Computed values

Formula, Symmetry, Case, observed, Method, Result
Cu5Sb, C2/m, -, -, rev-vdW-DF2, DOS within ~0.2 eV of E_F 0.280 states/eV per atom
FePTe, P2_1/c, -, -, DFT (PBEsol), volume per atom 16 Å3/atom
tetragonal BaO2, I4/mmm, -, -, PBEsol0, theoretical VBM–CBM gap 4.4 eV
Cs3TaO2S2, Imm2, -, -, r2SCAN meta-GGA, volume per atom 35 Å3/atom
GaAl2N3, P6_3mc, pressure: 16 GPa, "GaAl2N3 (alloy, P63mc): band gap 4.87 eV (film, optical transmittance and reflectance)", HSE06 hybrid DFT, theoretical VBM–CBM gap 5.1 eV
K2PbGeBr6, R3, pressure: 1.5 GPa, -, r2SCAN+rVV10, theoretical VBM–CBM gap 2.0 eV
Ti6Nb4CoPd, I4/mmm, -, -, DFT-LDA, DOS within ~0.4 eV of E_F 1.221 states/eV per atom
AlSiS3, P-31m, -, -, HISS, harmonic average of the effective mass of holes over crystal directions 0.475 m₀; Voigt–Reuss–Hill shear modulus 51.22 GPa; isotropic Young's modulus in the Voigt–Reuss–Hill (VRH) scheme 126.6 GPa; C11 188.0 GPa; C12 53.08 GPa; C13 37.69 GPa
ScCuSi, P6_3/mmc, -1.6% equibiaxial strain in (0001), -, HSE06 hybrid DFT, theoretical VBM–CBM gap 0.0 eV
Ga4TeSeS2, Cm, "+2% biaxial strain in the (100) plane, other dimensions held", -, HSE06+D3(BJ), theoretical VBM–CBM gap 1.3 eV
TaCuAl4, P4/mmm, -, -, DFT (PBEsol), out-of-plane (c-axis) ρλ product 11.49 10⁻¹⁶ Ω m²
K2MgGeSe4, I-42m, +3.6% equibiaxial strain in (110), -, DFT-LDA, theoretical min. direct gap 1.768 eV
CdHfN2, R-3m, +1.6% biaxial strain in the (0001) plane, -, HSE12, volume per atom 13 Å3/atom
RaAuTeF, P4/nmm, -, -, DFT (PBEsol), theoretical VBM–CBM gap 0.3 eV
Ta2Ni, Fmmm, -, -, HSE06 hybrid DFT, formation energy from the elements -0.1 eV atom⁻¹
TiFe2Co2Au, Imm2, -, -, MACE-MPA-0 (machine-learned potential), bulk modulus K 181 GPa